Na2NiO2 (Immm), +3% uniaxial strain along [100] by GW (G0W0@PBE) -> calculated minimum direct band gap 2.498 eV
Al3As2Sb (Imm2), +1% biaxial strain in the (001) plane by HSE06@PBE -> calculated minimum direct band gap 1.715 eV
CdCl2 (R-3m) by PBE0@PBE -> calculated minimum direct band gap 5.724 eV; vs experimental value: band gap 6.4 eV (single crystal, near-normal-incidence reflectance)
Mg3ZnO4 (R-3m) by DFT (PBE) -> calculated minimum direct band gap 3.312 eV
β-tridymite SiO2 (P63/mmc) by rSCAN -> calculated minimum direct band gap 5.970 eV; vs experimental value: SiO2 (P42/mnm): optical gap 8.75 eV (single crystal, 290 K, optical absorption threshold)
GaAlN$_2$ (#31) by GW (G0W0@PBE) -> calculated minimum direct band gap 4.109 eV
SnSiO$_4$ (#65) by GW (G0W0@LDA) -> calculated minimum direct band gap 4.290 eV
4H-SiC (P63mc), at 6 GPa by HSE06@PBE -> calculated minimum direct band gap 4.457 eV; vs experimental value: SiC (3C, F-43m) at ambient pressure: smallest direct gap 6.0 eV (298 K)
Sn$_3$MgO$_4$ (#99) by rVV10 -> calculated minimum direct band gap 1.811 eV
alpha-NaVO$_3$ (#15), (001)-plane biaxial strain: -2% by r²SCANh -> calculated minimum direct band gap 4.406 eV; vs experimental value: unstrained NaVO3 (C2/c): band gap 3.1 eV (powder, 295 K, diffuse reflectance)
MgCdSTe (P3m1), +2% biaxial strain in the (0001) plane by PW91 -> calculated minimum direct band gap 0.649 eV
BiTe (P-3m1), on the lattice of SbTe by HSE06 hybrid DFT (remark: doubtful: the gap is so narrow that the bands may be crossed or inverted) -> calculated minimum direct band gap 0.066 eV
Hf$_2$Zr$_2$Se$_3$S$_5$, atomically thin sheet, isotropic in-plane strain of +3% by DFT (PBE) -> calculated minimum direct band gap 1.107 eV
SnWO5 (Cc), -1% uniaxial strain along [010] by HSE06@PBE -> calculated minimum direct band gap 3.493 eV
defect chalcopyrite CdIn$_2$Se$_4$ by PBE0@PBE -> calculated minimum direct band gap 2.314 eV; vs experimental value: smallest direct gap 1.49 eV (β, absorption edge)
CdZn5O6 (P3m1), at 12 GPa by DFT (PBE) -> calculated minimum direct band gap 0.195 eV